{"formula": "Ba2In2O5", "sg": "Ima2", "experimental value": "volume = 16.97 Å³/atom (diffraction)", "xc": "r²SCAN", "atomic volume [Å³/atom]": 17}
{"formula": "rock-salt SrS", "case": "+3% uniaxial strain along [001]", "experimental value": "unstrained SrS (Fm-3m): zone-centre TO phonon = 185 cm⁻¹", "xc": "PET-MAD-S 1.6 (machine-learned potential)", "remark": "without LO-TO splitting", "highest phonon wavenumber at q = 0 (without LO–TO splitting) [cm^-1]": 196}
{"formula": "Cl2 K1 P1 Pb2", "sg": "P-6m2", "xc": "GGA-PBEsol", "remark": "doubtful: the gap is so narrow that the bands may be inverted", "CBM effective mass [m0]": 0.57}
{"formula": "C1 Sn1 Ta1 V1", "sg": "Pmm2", "xc": "LAK", "density of electronic states g(E) within roughly 0.2 eV on either side of the Fermi level [states/eV per atom]": 0.495}
{"formula": "Fe3InO6", "sg": "R3", "case": "on the lattice of Fe3GaO6", "xc": "GGA-PBE", "average nearest-neighbor distance [Å]": 1.921, "mean distance between the indium site and the 6 closest atoms [Å]": 2.165}
{"formula": "Hf1 O4 Ti1", "sg": "Pmn21", "case": "at 20 GPa", "xc": "GGA-PBE", "CBM effective mass [m0]": 1.43}
{"formula": "MgSnN2", "sg": "R3m", "case": "+1% biaxial strain in the (11-20) plane", "xc": "PET-MAD-S 1.6 (machine-learned potential)", "atomic volume [Å³/atom]": 14}
{"formula": "WC-type ZrTe", "case": "+1.5% biaxial strain in the (0001) plane, other dimensions held", "xc": "GGA-PBE", "average nearest-neighbor distance [Å]": 2.947, "minimum distance from Zr to its nearest neighbors [Å]": 2.947, "distance from zirconium to the furthest atom in its first coordination sphere [Å]": 2.947}